We ran r²SCAN+rVV10 on the (110) surface of beta-HgS in F-43m (16.7 Å film) and found that its ionization potential is 5.75 eV. In the lab, HgS (phase not stated) shows an ionisation energy of 5.9 eV (photoelectric threshold). We ran HSE06 hybrid DFT on the titanium indium oxide TiInO₃ in R3c and found that its calculated band gap is 0.00 eV. We ran DFT (PBEsol) on an indium-for-aluminum substitution in intermetallic MgAl₂ in I4₁/amd (+1.5% (001) epitaxial strain, dopant fraction 1/16) and found that its substitution energy is 0.31 eV. When a bismuth-for-tin substitution in hafnium tin sulfide HfSnS₄ in P3̄m1 (1 in every 4 substituted) is calculated with HSEsol, the calculated widest gap near the Fermi level is 0.464 eV and the calculated gap between filled and empty levels is 0.000 eV. We ran r²SCAN+rVV10 on a (010)-oriented vanadium-gallium surface in Cmmm (d_slab = 4.2 Å) (remark: doubtful: it includes the strain energy of another functional's geometry) and found that its surface energy is 2.18 J/m². We ran rev-vdW-DF2 on an atomically thin sheet of copper lead oxide CuPbO₂ in P4mm (2 monolayers) (remark: doubtful) and found that its work function is 5.76 eV. We ran PBEsol+D3 on the cadmium tin fluoride CdSnF₆ in R3̄ and found that its calculated widest gap near the Fermi level is 3.695 eV and its calculated gap between filled and empty levels is 3.695 eV. We ran PET-MAD-S 1.6 (machine-learned potential) on the palladium zirconium tungsten sulfide PdZrWS₆ in Cm (remark: doubtful: it includes the strain energy of another functional's geometry) and found that its energy of formation is -0.90 eV per atom. We ran DFT (PBEsol) on the yttrium lutetium oxide YLu₃O₆ in R3 and found that its energy of formation is -3.58 eV per atom. We ran DFT (PBE) on a nitrogen-for-oxygen substitution (next to 1 Ge and 2 Hf) in hafnium germanate in Cmmm (dopant: N, 3.12%) and found that its net spin moment of the cell is 1 μB and its largest spin moment on one atom is 0.486 μB. When BaSrZrSnO₆ in I4/mmm is calculated with r2SCAN meta-GGA, the volume is 14.2 Å³ per atom. When a neutral Si-on-Co antisite in CoSi2 in R-3m (under -2.25% of biaxial strain in the (111) plane, 24-atom cell, Si-rich) is calculated with DFT (PBEsol), the defect formation energy is 0.92 eV. When an atomically thin sheet of Sc₂Ge₂S₅ is calculated with rev-vdW-DF2, the ionization potential is 6.45 eV. We ran r2SCAN meta-GGA on lanthanum monosulphide in I4/mmm and found that its lattice constant a is 4.162 Å, its lattice constant c is 5.892 Å, its density is 5.563 g/cm³, its mean distance to the nearest neighbour is 2.943 Å and its mean distance from S to its 6 nearest neighbours is 2.944 Å. In the lab, LaS (Fm-3m) shows a density of 5.61 g/cm³ (x-ray). We ran DFT (PBE) on the tungsten titanium oxide WTiO₄ in Cmmm and found that its density of states within about 0.2 eV of the Fermi level is 0.595 states/eV per atom. We ran DFT (PBE) on the magnesium cadmium zinc oxide Mg₂CdZnO₄ in P3m1 and found that its lattice constant a is 3.364 Å and its lattice constant c is 21.83 Å. We ran DFT (PBEsol) on a (100)-oriented orthorhombic zinc germanium dinitride surface in Pna2₁ (d_slab = 13.6 Å) and found that its ionization potential is 5.55 eV. When In₂AlPAs₂ in Pm is calculated with DFT (PBEsol), the density is 4.762 g/cm³, the mean distance to the nearest neighbour is 2.499 Å, the lattice constant a is 7.198 Å, the lattice constant b is 4.157 Å, the lattice constant c is 10.20 Å and the β of the conventional cell is 90.03 °. We ran DFT (PBE) on In₃Al₂As₂Sb₃ in R3m (remark: without LO-TO splitting) and found that its top optical phonon is 319 cm⁻¹. When InSn in Pm-3m is calculated with r2SCAN meta-GGA (remark: doubtful), the density of states within about 0.4 eV of the Fermi level is 0.409 states/eV per atom. When a (100)-oriented TiAl3-type Pd₃In surface in I4/mmm (d_slab = 8.2 Å) is calculated with DFT (PBE), the work function is 4.62 eV. When a (0001)-oriented intermetallic Li₃Ga₂ surface in R3̄m (d_slab = 4.6 Å) is calculated with DFT (PBEsol), the density of states within about 0.2 eV of the Fermi level is 0.545 states/eV per atom. When a (0001)-oriented 4H-germanium surface (6.7-Å-thick slab passivated with hydrogen) is calculated with DFT (PBE), the ionization potential is 4.64 eV. When the (110) surface of AuPt in P4/mmm (7.9 Å film) is calculated with DFT (PBEsol), the density of states within about 0.2 eV of the Fermi level is 0.840 states/eV per atom. When a neutral S-on-Pb antisite in PbSnS2 in Amm2 (24-atom cell) is calculated with mBJ, the calculated widest gap near the Fermi level is 0.396 eV and the calculated gap between filled and empty levels is 0.396 eV. In experiments on undoped PbSnS2 (Pnma), the optical gap is 1.05 eV. When ZrS in P4/nmm is calculated with DFT (PBEsol), the density of states within about 0.2 eV of the Fermi level is 0.646 states/eV per atom. When Hf substituting for K in KIn4 in I4/mmm (1 in 5) is calculated with PET-MAD-S 1.6 (machine-learned potential), the substitution energy is 3.05 eV. We ran SevenNet-0 (machine-learned potential) on intermetallic Co₂GaSn in P4/mmm (remark: doubtful: it relaxed to a cell whose proportions differ from the given one's by over 8%) and found that its volume is 14.0 Å³ per atom. We ran DFT (PBEsol) on a (0001)-oriented ilmenite-type calcium metastannate surface (d_slab = 10.2 Å) and found that its ionization potential is 4.41 eV. In the lab, CaSnO3 (Pnma) shows an ionisation energy of 8.207 eV (film, 17 nm, in situ UPS). When Li₄Cd₂SiGeO₈ in C2 is calculated with PBE+D3 (remark: doubtful), the hole mass (harmonic mean over directions) is 2.754 m_e. When a (001)-oriented B1 strontium monoxide surface (d_slab = 7.8 Å) is calculated with r2SCAN meta-GGA, the electron affinity is 0.92 eV. When SrO (Fm-3m) is measured, the electron affinity is 1 eV. When a cobalt-for-silicon substitution in Sn₂GeSi in P4̄m2 (1 in every 8 substituted) is calculated with DFT (PBEsol), the net spin moment of the cell is 0.998 μB and the largest spin moment on one atom is 0.788 μB.